Calculated properties

DFT (r2SCAN) gives GeLaZr (space group Fmmm) an atomic volume of 25.5 A^3/atom. PET-MAD-S 1.6 (machine-learned potential) gives AlPSi (space group R3m) (+0.75% biaxial strain in the (11-20) plane) an atomic volume of 20.8 A^3/atom. DFT-PBEsol predicts that BaS₄Sr₃ (space group P4/mmm) has an atomic volume of 28.2 A^3/atom. DFT (r2SCAN) predicts that Ag₂NiO₂Se₂Sr₂ (space group I4/mmm) (remark: doubtful) has an atomic volume of 18.1 A^3/atom. DFT-PBEsol gives Mg₂MoO₈Sc₂W (space group C2/m) (at 10 GPa) (remark: not the ground state) an atomic volume of 10.8 A^3/atom. DFT (r2SCAN) predicts that CuLaS₃Sn (space group P2₁/m) (-2% biaxial strain in the (001) plane) (remark: doubtful: it relaxed to a cell whose proportions differ from the given one's by over 8%) has an atomic volume of 24.4 A^3/atom. r2SCAN+D3(BJ) predicts that CdHgS₂ (space group Pmn2₁) has an atomic volume of 25.4 A^3/atom. Experiment gives unstrained AuSn (P63/mmc) a volume of 22.35 Å³/atom (diffraction). DFT (r2SCAN) gives delta-AuSn (+3% uniaxial strain along [1-100]) an atomic volume of 23.1 A^3/atom. DFT-PBEsol predicts that Hg₂Mg₃O₆Zn (space group Pm) has an atomic volume of 11.8 A^3/atom. r2SCAN+SOC predicts that ZrCu2SiGe (space group Cmcm) has an atomic volume of 14.8 A^3/atom. HISS gives Mo₇Ti (space group P4/mmm) (-2% biaxial strain in the (001) plane) an atomic volume of 14.9 A^3/atom. rVV10 gives Nb₃Te₂ (space group I4/mmm) (-2% biaxial strain in the (001) plane) an atomic volume of 22.7 A^3/atom. DFT (r2SCAN) predicts that Sc2AlN3 (space group Pmmn) has an atomic volume of 10.4 A^3/atom. rMS-RPBEl gives CoFeGe₂Sc (space group I4̄m2) (-1.5% biaxial strain in the (001) plane) an atomic volume of 14.5 A^3/atom. DFT-PBEsol predicts that Ag₂Se₃Si (space group C2/c) has an atomic volume of 24.3 A^3/atom. DFT-PBEsol predicts that Al₂BaSe₆Si (space group P1) has an atomic volume of 25.7 A^3/atom. DFT (r2SCAN) gives KRb₃Se₂ (space group P4̄m2) an atomic volume of 42.2 A^3/atom. mBEEF gives In₂La₃ (space group Immm) an atomic volume of 31.8 A^3/atom. HSE12s+SOC predicts that TiAuIn2 (space group P4/mmm) (-3.6% uniaxial strain along [001]) has an atomic volume of 18.8 A^3/atom. DFT (r2SCAN) predicts that CuPt-ordered AsGa₂P (+0.5% biaxial strain in the (0001) plane) has an atomic volume of 21.6 A^3/atom. SevenNet-l3i5 (machine-learned potential) gives GePd₂SiTi₂ (space group R3m) an atomic volume of 17.3 A^3/atom. Measurements on unstrained GaAs (F-43m) find a volume of 22.59 Å³/atom (diffraction). hybrid DFT (HSE06) predicts that wurtzite gallium(III) arsenide (space group P6₃mc) (+1.5% biaxial strain in the (11-20) plane) has an atomic volume of 23.5 A^3/atom. DFT (r2SCAN) predicts that Heusler TiRu2Ga (space group Fm-3m) has an atomic volume of 13.9 A^3/atom. BEEF-vdW gives GeLa₃S₂ (space group Immm) an atomic volume of 27.7 A^3/atom.